DFT results

formula, space group, expt., theory, result
monoclinic ordered SnSe0.5S0.5, "P2_1/m, monoclinic", -, r2SCAN+rVV10 shifted to the HSE06 gap, real part of the refractive index at 589 nm with the electric field 11° off the a axis 4.47; n at 589 nm along the indicatrix axis 11° from the crystallographic c axis 5.06; refractive index for 589 nm light polarised parallel to the b-axis 5.11
monoclinic Sc2Se6Tl3U, "C2/m, monoclinic", -, r2SCAN+rVV10 shifted to the HSE06 gap, real part of the refractive index at 589 nm with the electric field 24° off the a axis 2.25; index of refraction at 24° to the b-axis for a wavelength of 589 nm 2.35; 589 nm index of refraction with vibration direction nearly normal to (001) 2.88
triclinic C2H13NO12Se2U, "P-1, triclinic", -, r2SCAN+rVV10 shifted to the HSE06 gap, n_a(589 nm) 1.65; refractive index at 589 nm for light polarized along c 1.67; refractive index for 589 nm light polarised perpendicular to (010) 1.70
orthorhombic Ca3CrN4, "Pnma, orthorhombic", -, r2SCAN shifted to the HSE06 gap, n_a(589 nm) 2.75; refractive index for 589 nm light polarised parallel to the b-axis 2.81; refractive index at 589 nm for light polarized along c 2.68
TlGaZrCl6, P-31c, -, r2SCAN+rVV10 shifted to the HSE06 gap, ordinary refractive index at 589 nm 2.14; refractive index at 589 nm for light polarized along c 1.97
triclinic C5H15NO7P2, "P-1, triclinic", -, r2SCAN+rVV10 shifted to the HSE06 gap, n at 589 nm along the indicatrix axis 43° from the crystallographic c axis 1.57; real part of the refractive index at 589 nm with the electric field 53° off the a axis 1.58; index of refraction at 41° to the b-axis for a wavelength of 589 nm 1.61
orthorhombic F6MoPbRb, "Imma, orthorhombic", -, r2SCAN+U shifted to the HSE06 gap, n_a(589 nm) 1.63; refractive index for 589 nm light polarised parallel to the b-axis 1.67; refractive index at 589 nm for light polarized along c 1.66
metavariscite-type InPO4·2H2O, -, -, r2SCAN shifted to the HSE06 gap, index of refraction at 589 nm for light polarized perpendicular to the ab-plane 1.57; refractive index for 589 nm light polarised parallel to the b-axis 1.59; n_a(589 nm) 1.60
triclinic KNi2O4, "P-1, triclinic", -, r2SCAN+U shifted to the HSE06 gap, 589 nm index of refraction with vibration direction nearly normal to (001) 2.16; index of refraction at 16° to the b-axis for a wavelength of 589 nm 2.67; real part of the refractive index at 589 nm with the electric field 19° off the a axis 2.88
Li2TlCeBr6, R3, -, r2SCAN+U shifted to the HSE06 gap, ordinary refractive index at 589 nm 1.83; refractive index at 589 nm for light polarized along c 1.81
CeAs2O6F2, P-3m1, -, r2SCAN+rVV10 shifted to the HSE06 gap, ordinary refractive index at 589 nm 1.90; refractive index at 589 nm for light polarized along c 1.74
tetragonal S2Ti, "I4/m, tetragonal", "S2Ti (P-3m1): refractive index = 3.79 (at 589 nm, only one index listed)", r2SCAN shifted to the HSE06 gap, ordinary refractive index at 589 nm 4.32; refractive index at 589 nm for light polarized along c 4.75
trigonal CsF6RbRh, "P3m1, trigonal", -, r2SCAN shifted to the HSE06 gap, ordinary refractive index at 589 nm 1.68; refractive index at 589 nm for light polarized along c 1.63
wolframite-type MgO4W, "P2/c, monoclinic", "refractive index = 2.0478 (at 633 nm, middle principal value, prism coupler)", r2SCAN shifted to the HSE06 gap, refractive index for 589 nm light polarised parallel to the b-axis 2.09; real part of the refractive index at 589 nm with the electric field 34° off the a axis 2.17; n at 589 nm along the indicatrix axis 35° from the crystallographic c axis 2.20
monoclinic BrOSb, "C2/m, monoclinic", -, r2SCAN+rVV10 shifted to the HSE06 gap, n at 589 nm along the indicatrix axis 36° from the crystallographic c axis 2.10; refractive index for 589 nm light polarised parallel to the b-axis 2.26; real part of the refractive index at 589 nm with the electric field 17° off the a axis 2.57
tetragonal Ba2InO6U, "I4/m, tetragonal", -, r2SCAN+U shifted to the HSE06 gap, ordinary refractive index at 589 nm 2.03; refractive index at 589 nm for light polarized along c 2.05
hexagonal GeLiN, "P6_3mc, hexagonal", -, r2SCAN+rVV10 shifted to the HSE06 gap, ordinary refractive index at 589 nm 3.02; refractive index at 589 nm for light polarized along c 2.57
trigonal H2Ra2S, "P-3m1, trigonal", -, r2SCAN+rVV10 shifted to the HSE06 gap, ordinary refractive index at 589 nm 2.02; refractive index at 589 nm for light polarized along c 2.04
monoclinic HNa3O, "P2_1/m, monoclinic", -, r2SCAN shifted to the HSE06 gap, refractive index for 589 nm light polarised parallel to the b-axis 1.65; n at 589 nm along the indicatrix axis 33° from the crystallographic c axis 1.70; real part of the refractive index at 589 nm with the electric field 37° off the a axis 1.71
Sr2CaBi2, Ibam, -, r2SCAN shifted to the HSE06 gap + spin-orbit coupling, n_a(589 nm) 3.87; refractive index for 589 nm light polarised parallel to the b-axis 3.59; refractive index at 589 nm for light polarized along c 3.29
monoclinic Ba2FNbO9P2, "P2_1, monoclinic", -, r2SCAN shifted to the HSE06 gap, n at 589 nm along the indicatrix axis 4° from the crystallographic c axis 1.73; refractive index for 589 nm light polarised parallel to the b-axis 1.73; index of refraction at 589 nm approximately perpendicular to the bc-plane 1.77
rhombohedral BrCl4I3Rb8, "R-3m, rhombohedral", -, r2SCAN shifted to the HSE06 gap + spin-orbit coupling, ordinary refractive index at 589 nm 1.65; refractive index at 589 nm for light polarized along c 1.66
monoclinic In4K14O13, "P2_1/c, monoclinic", -, r2SCAN shifted to the HSE06 gap, real part of the refractive index at 589 nm with the electric field 6° off the a axis 1.74; refractive index for 589 nm light polarised parallel to the b-axis 1.74; 589 nm index of refraction with vibration direction nearly normal to (001) 1.75
monoclinic C5H4ClNO2, "P2_1/c, monoclinic", -, r2SCAN+rVV10 shifted to the HSE06 gap, n_a(589 nm) 1.77; refractive index for 589 nm light polarised parallel to the b-axis 1.88; index of refraction at 589 nm for light polarized perpendicular to the ab-plane 1.97
orthorhombic CsGd2LiS4, "Cmcm, orthorhombic", -, r2SCAN+rVV10 shifted to the HSE06 gap, n_a(589 nm) 2.42; refractive index for 589 nm light polarised parallel to the b-axis 2.35; refractive index at 589 nm for light polarized along c 2.39
orthorhombic CdCsLaTe3, "Cmcm, orthorhombic", -, r2SCAN+rVV10 shifted to the HSE06 gap, n_a(589 nm) 2.82; refractive index for 589 nm light polarised parallel to the b-axis 2.64; refractive index at 589 nm for light polarized along c 2.83
orthorhombic Cr3CsO8, "Pnma, orthorhombic", -, r2SCAN+U shifted to the HSE06 gap, n_a(589 nm) 2.20; refractive index for 589 nm light polarised parallel to the b-axis 2.29; refractive index at 589 nm for light polarized along c 2.22
monoclinic Ra2BiCmO6, "C2/m, monoclinic", -, r2SCAN shifted to the HSE06 gap, index of refraction at 589 nm approximately perpendicular to the bc-plane 2.42; index of refraction at 14° to the b-axis for a wavelength of 589 nm 2.42; n at 589 nm along the indicatrix axis 14° from the crystallographic c axis 2.43
Cs2LiHg3F12, R-3, -, r2SCAN shifted to the HSE06 gap, ordinary refractive index at 589 nm 1.77; refractive index at 589 nm for light polarized along c 2.01
orthorhombic HgI2Li2S, "Cmc2_1, orthorhombic", -, r2SCAN+rVV10 shifted to the HSE06 gap, n_a(589 nm) 1.99; refractive index for 589 nm light polarised parallel to the b-axis 2.14; refractive index at 589 nm for light polarized along c 2.21
monoclinic F6TiTlV, "C2/c, monoclinic", -, r2SCAN+U shifted to the HSE06 gap, 589 nm index of refraction with vibration direction nearly normal to (001) 1.57; refractive index for 589 nm light polarised parallel to the b-axis 1.59; real part of the refractive index at 589 nm with the electric field 5° off the a axis 1.61
orthorhombic AsH2O4Tl, "Fdd2, orthorhombic", -, r2SCAN shifted to the HSE06 gap, n_a(589 nm) 1.79; refractive index for 589 nm light polarised parallel to the b-axis 1.83; refractive index at 589 nm for light polarized along c 1.79